{"compound": "Bi2MgO5", "space_group": "Pbca", "system": "F dopant on an O site, equilibrated with the material's decomposition phases, lattice site 8c (0.32, 0.17, 0.27)", "method": "r2SCAN with HSE06 band edges", "remark": "further charges may be stable", "defect formation energy at mid-gap [eV]": 0.27}
{"compound": "dwornikite (NiSO4·H2O)", "system": "calculated at 300 K", "method": "r2SCAN+U", "lattice contribution to the thermal conductivity [W/(m K)]": 5.8, "monoisotopic lattice thermal conductivity [W/(m K)]": 5.9, "phonon thermal conductivity κph in grains of size 100 nm [W/(m K)]": 4.4, "phonon thermal diffusivity [mm²/s]": 2.4, "anharmonic linewidth/frequency (heat-capacity-weighted, %)": 1.8}
{"compound": "cubic Ca(110) on top of trigonal GeO2(10-10)", "method": "r2SCAN+rVV10 with HSE06 band edges", "remark": "this method failed a lab check: a barrier's change between two metals on one substrate", "electron barrier height [eV]": 0.03, "hole barrier height [eV]": 5.40}
{"compound": "Cu4Au2Al", "space_group": "Cmmm", "method": "DFT (r2SCAN)", "electric field gradient Vzz at Au [×10²¹ V/m²]": 17.3, "EFG asymmetry parameter η at the Au site": 0.79, "magnitude of the Au quadrupole coupling constant [MHz]": 229, "highest NQR transition frequency for Au [MHz]": 126}
{"compound": "CoAsS", "space_group": "Pca21", "expt.": "band gap = 0.5 eV (cobaltite)", "method": "GW (G₀W₀@r2SCAN)", "computed bandgap [eV]": 1.35}
{"compound": "BiScTe3", "space_group": "R3m", "system": "electrons", "method": "HSE06 + spin-orbit coupling", "Seebeck coefficient (1e+18 cm⁻³ doping, 600 K) [μV K⁻¹]": -6}
{"compound": "Sm5Ga3", "space_group": "I4/mcm", "method": "DFT (r2SCAN)", "hull distance [meV atom⁻¹]": 12}
{"compound": "Sc3Ag2Au", "space_group": "P4/mmm", "method": "DFT (r2SCAN)", "electric field gradient Vzz at Au [×10²¹ V/m²]": -6.38, "EFG asymmetry parameter η at the Au site": 0.00, "magnitude of the Au quadrupole coupling constant [MHz]": 84.3, "highest NQR transition frequency for Au [MHz]": 42.2}
{"compound": "half-Heusler YPdBi", "space_group": "F-43m", "expt.": "band gap = 0.1 eV (4.6 K, scanning tunnelling spectroscopy)", "method": "GW (G₀W₀@HSE06)", "computed lowest direct bandgap [eV]": 0.19, "computed band-gap energy (incl. SOC) [eV]": 0.10, "computed smallest direct gap including spin–orbit coupling (SOC) [eV]": 0.10}
{"compound": "Zr7Ag", "space_group": "Fm-3m", "method": "DFT (r2SCAN)", "number of electrons outside the atoms per formula unit": 0.08}
{"compound": "La2CdIrO6", "space_group": "P21/c", "method": "DFT (r2SCAN)", "computed band-gap energy (incl. SOC) [eV]": 0.45}
{"compound": "KHgZnF6", "space_group": "P-31c", "method": "hybrid DFT (HSE06)", "computed bandgap [eV]": 0.61}
{"compound": "PtSe2", "space_group": "R-3m", "expt.": "PtSe2 (1T, P-3m1): band gap = 0.62 eV (film, bilayer, scanning tunneling spectroscopy)", "method": "GW (G₀W₀@r2SCAN)", "computed lowest direct bandgap [eV]": 1.29, "quasi-particle pole strength at the valence band top": 0.75, "Z_CBM": 0.76, "computed band-gap energy (incl. SOC) [eV]": 0.79, "computed smallest direct gap including spin–orbit coupling (SOC) [eV]": 1.25}
{"compound": "orthorhombic RuB2(001) on top of CdSb-type ZnAs(001)", "method": "r2SCAN+rVV10 with HSE06 band edges", "remark": "this method failed a lab check: a barrier's change between two metals on one substrate", "electron barrier height [eV]": 0.51, "hole barrier height [eV]": 0.40}
{"compound": "a-Al0.7Nd0.3O1.5 deposited on 1L-WS2", "method": "DFT (r2SCAN)", "remark": "a learned potential made the glass; this method failed its lab check", "volumetric mass density of the gate dielectric [g/cm^3]": 4.356, "ε_inf (insulator)": 3.114}
{"compound": "MgHf2Pt9", "space_group": "P4/mmm", "method": "DFT (r2SCAN)", "electric field gradient Vzz at Hf [×10²¹ V/m²]": -0.95}
{"compound": "Ag2Au", "space_group": "Immm", "method": "DFT (r2SCAN)", "electric field gradient Vzz at Au [×10²¹ V/m²]": -6.63, "EFG asymmetry parameter η at the Au site": 0.38, "magnitude of the Au quadrupole coupling constant [MHz]": 87.7, "highest NQR transition frequency for Au [MHz]": 44.9}
{"compound": "a-Zr57Si35Al8", "method": "DFT (r2SCAN)", "remark": "a learned potential made the glass; the density missed its lab check", "modulus of elasticity [GPa]": 124.743, "mean coordination by solid-angle shells": 11.703, "mean bond length by solid-angle shells [Å]": 3.007}
{"compound": "Ba3Pd3Pt", "space_group": "C2/m", "method": "DFT (r2SCAN)", "electric field gradient Vzz at Pt [×10²¹ V/m²]": -20.5, "EFG asymmetry parameter η at the Pt site": 0.74}
{"compound": "KAuPTe3", "space_group": "C2/m", "method": "r2SCAN+rVV10", "magnitude of the Au quadrupole coupling constant [MHz]": 638, "highest NQR transition frequency for Au [MHz]": 319}
{"compound": "NiPt5", "space_group": "C2/m", "method": "r2SCAN + spin-orbit coupling", "Ni orbital magnetic moment (spin quantization axis along [0.56 0 1]) [μB]": 0.027, "orbital moment μL of Ni for b-axis magnetisation [μB]": -0.002}
{"compound": "BaZrN2", "space_group": "P4/nmm", "system": "V on Zr's site, in the growth that favours it most", "method": "r2SCAN with HSE06 band edges", "remark": "further charges may be stable", "defect formation energy at mid-gap [eV]": 0.61}
{"compound": "ζ-Nb2O5", "system": "Hf dopant on a Nb site, in the growth environment that most promotes this defect", "method": "r2SCAN with HSE06 band edges", "remark": "further charges may be stable", "defect formation energy at mid-gap [eV]": 1.00}
{"compound": "NaTeCl6", "space_group": "C2/m", "method": "r2SCAN+rVV10", "computed bandgap [eV]": 0.34}
{"compound": "Ti4CrSb2", "space_group": "I4/mcm", "method": "r2SCAN + spin-orbit coupling", "magnetic anisotropy constant K [MJ/m³]": 0.030, "magnetocrystalline anisotropy (MCA) [meV per magnetic atom]": 0.025}
{"compound": "K5OBr2", "space_group": "P21/m", "method": "r2SCAN+rVV10", "formation energy [eV per atom]": -1.37}
{"compound": "amorphous Ni63Ta37", "method": "DFT (r2SCAN)", "remark": "a learned potential made the glass; the density missed its lab check", "mean coordination by solid-angle shells": 12.251, "mean bond length by solid-angle shells [Å]": 2.66}
{"compound": "In3GaP4", "space_group": "P-43m", "system": "interstitial In, in the growth that favours it most", "method": "r2SCAN with HSE06 band edges", "defect formation energy at mid-gap [eV]": 2.49}
{"compound": "BaBiTe2F", "space_group": "P4/nmm", "method": "r2SCAN+rVV10 shifted to the HSE06 gap", "optical absorption coefficient for vertical transitions at a wavelength of 589 nm [per μm]": 65}
{"compound": "ZnIn2Te2Se2", "space_group": "C2", "method": "r2SCAN+rVV10", "rms vibrational amplitude of zinc along a single axis at T = 0 K [Å]": 0.051, "rms vibrational amplitude of indium along a single axis at T = 0 K [Å]": 0.043, "rms vibrational amplitude of tellurium along a single axis at T = 0 K [Å]": 0.041, "rms vibrational amplitude of selenium along a single axis at T = 0 K [Å]": 0.046}
{"compound": "LaMn2Ir3", "space_group": "P6/mmm", "system": "193Ir Mössbauer spectrum", "method": "DFT (r2SCAN)", "Ir quadrupole splitting [mm/s]": -3.03, "electric field gradient Vzz at Ir [×10²¹ V/m²]": -19.3, "EFG asymmetry parameter η at the Ir site": 0.34}
{"compound": "TiVS3", "space_group": "R-3", "method": "r2SCAN + spin-orbit coupling", "magnetic anisotropy constant K [MJ/m³]": 0.051, "magnetocrystalline anisotropy (MCA) [meV per magnetic atom]": 0.028}